Computed values

Q: What does DFT (PBEsol) give for Pb₂ZrTiO₆ (PZT 50/50) (space group No. 123)?
A: The volume is 13.2 Å³/atom.

Q: What does PET-OMAD-S (machine-learned potential) give for AuCu3-type In₃Y?
A: The longitudinal speed of sound in a polycrystal is 3.623 km/s, the transverse speed of sound in a polycrystal is 1.980 km/s and the elastic Debye temperature is 228.7 K.

Q: What does DFT (PBEsol) give for Ti₂ZrPb₃O₉ (space group No. 99) (biaxial ε∥ = +2%, (001) plane)?
A: The calculated band gap is 1.63 eV.

Q: What does PET-MAD-S 1.6 (machine-learned potential) give for Zr2Ag (space group I4/mmm) (remark: without LO-TO splitting)?
A: The top optical phonon is 204 cm-1.

Q: What does DFT (PBEsol) give for tetragonal lanthanum vanadate ((100) biaxial strain, ε∥ = +3%, ε⊥ = 0)?
A: The energy relative to the unstrained cell is 23.58 meV/atom and the mean in-plane stress, positive in tension is 8.065 GPa.

Experimentally, unstrained InKS2 (C2/c) has a volume of 27.91 Å³/atom (diffraction).
Q: What does MACE-MPA-0 (machine-learned potential) give for InKS₂ (space group No. 166) (biaxial ε∥ = +0.75%, (0001) plane)?
A: The volume is 24.8 Å³/atom.

Task: estimate the DFT (PBEsol) result for CoFe₆Mn (space group No. 123) (remark: doubtful: it includes the strain energy of another functional's geometry).
Answer: energy of formation 0.04 eV/atom

Measurements on Ta2O5 (Pmmm) find a volume of 12.73 Å³/atom (diffraction).
Task: estimate the r2SCAN meta-GGA result for Ta2O5 (space group I4/mmm).
Answer: volume 18.8 Å³/atom